Simulation summary

rVV10 gives a neutral O-site vacancy (next to 1 U) in USb2O6 in C2/m, #12 (36-atom host supercell) (remark: doubtful) a largest spin moment on one atom of 0.998 μB. PBEsol+U predicts that iron(III) vanadate-IV(001) (7.1 Å thick film) (remark: not the ground state) has a largest spin moment on one atom of 4.185 μB. DFT (LDA) gives a thin film exposing the (10-10) face of ScCoGe (about 11 Å thick, orientation given in the ordered crystal's axes, with hafnium in place of the outermost scandium) (remark: doubtful) a largest spin moment on one atom of 0.002 μB. r2SCAN+rVV10 predicts that Ag2MnF5 in C2/c, #15 has a largest spin moment on one atom of 3.422 μB. DFT-r2SCAN predicts that a substitutional Co atom in gray tin (tin) (1 out of 32) has a largest spin moment on one atom of 1.906 μB. vdW-DF2 predicts that LiTbSe2 in R-3m, #166 has a largest spin moment on one atom of 5.718 μB. DFT-r2SCAN predicts that the (11-20) surface of La2NiTiO6 in R-3 (5.6 Å film) (remark: not the ground state) has a largest spin moment on one atom of 1.610 μB. DFT-r2SCAN predicts that a Lu atom occupying a Pt lattice site in half-Heusler TiPtGe in F-43m, #216 (doped with 12.5% lutetium) (remark: doubtful: the cells may differ in a second way, such as a distortion that only some of them made, so their differences needn't come from the stated change) has a largest spin moment on one atom of 1.241 μB. DFT-r2SCAN predicts that the (11-20) surface of ZnMoF6 in R-3 (5.2 Å film) has a largest spin moment on one atom of 1.163 μB. DFT-r2SCAN gives K2MnGeF6(10-10) in R-3, #148 (7.0 Å thick film) a largest spin moment on one atom of 4.254 μB. vdW-DF-cx gives a neutral Al-site vacancy (site 1 of 3) in Sc4Al3N7 in Cm, #8 (42-atom host supercell) a largest spin moment on one atom of 0.134 μB. PBE0-1/3 predicts that a H atom occupying an O lattice site (site 3 of 4) in dilead molybdate in C2/m, #12 (1 out of 20) (remark: doubtful: differences from other cells or methods may come from unequal k-meshes, smearings or other settings) has a largest spin moment on one atom of 0.440 μB. DFT-r2SCAN predicts that MnBi2Te4 in P-1, #2 (remark: not the ground state) has a largest spin moment on one atom of 4.553 μB. In the lab, MnBi2Te4 (R-3m) shows an ordered moment of 4.04 μB (for Mn, 10 K, neutron powder diffraction). DFT-r2SCAN gives a Sb atom occupying a Ge lattice site in melilite-type Sr2MnGe2OS6 (1 out of 8) (remark: not the ground state) a largest spin moment on one atom of 4.351 μB. LDA+U gives TiVO4 in P2_1/m, #11 a largest spin moment on one atom of 1.001 μB. r2SCAN+rVV10 gives an Ag atom occupying a Cu lattice site in Mg5CuO6 in C2/m, #12 (1 out of 4) a largest spin moment on one atom of 0.675 μB.